Simulation summary

ordered Al0.625Ga0.375N (C222) by mBJ -> CBM effective mass 0.38 m₀
MgTi2C (R3m) by SevenNet-0 (machine-learned potential) -> V/N 15.4 Å3/atom
Ga2B2N3P (R3m), using the In2B2N3P cell parameters by r²SCAN+rVV10 -> density of states N(E) averaged over approximately E_F ± 0.2 eV 0.115 states/eV per atom
InGaAl3P5 (R3m), +1.2% biaxial strain in the (0001) plane by SCAN -> V/N 21.7 Å3/atom
V2MoO8 (Cmm2), ε_biax = +1% in the (010) plane by r2SCAN -> V/N 13.2 Å3/atom [lab value: unstrained V2MoO8 (Cmm2): volume = 13.18 Å³/atom (diffraction)]
TiSnPtS6 (P3m1) by LDA (remark: doubtful: the gap is so narrow that the bands may be inverted) -> direction-averaged hole mass m_h (harmonic mean) 1.443 m₀
Hf5Zn3 (P4/mmm), ε_biax = -3% in the (001) plane by OFR2 -> theoretical energy gap 0.00 eV
ordered In0.25Al0.75As0.5P0.5 (P3m1), uniaxially strained by -0.5% along [11-20] by HSE06 -> theoretical energy gap 2.21 eV
NiCu2 (C2/m), at 16 GPa by EAM (force field) -> V/N 10.5 Å3/atom
C8H26Al2N4 (P-1), at 1.5 GPa by HSE06+D3 -> V/N 7.5 Å3/atom
Mg3S2Se (P6_3mc) by PET-OMat-S (machine-learned potential) -> V/N 24.3 Å3/atom
TiSi3O8 (P2/m), under biaxial strain of +1.5% in the (001) plane, other dimensions fixed by r2SCAN (remark: doubtful) -> CBM effective mass 1.20 m₀
PtPbH6 (R-3m) by TASK -> direction-averaged hole mass m_h (harmonic mean) 1.085 m₀
B2 W0.5Mo0.5 (Pm-3m), ε_biax = +2% in the (001) plane by PBEsol -> lowest ω_opt(Γ) (< 0 if imaginary) 175.1 1/cm
TiOF2 (titanium oxyfluoride) (Cmmm), using the NbOF2 cell parameters by LDA -> K_0 80 GPa
FePtPdNi (P2/m) by r2SCAN -> density of states N(E) averaged over approximately E_F ± 0.2 eV 0.701 states/eV per atom, Fermi velocity averaged over the Fermi surface 4.036 10⁵ m/s, degree of spin polarisation around E_F -58.39 %, maximum local spin moment 3.297 μB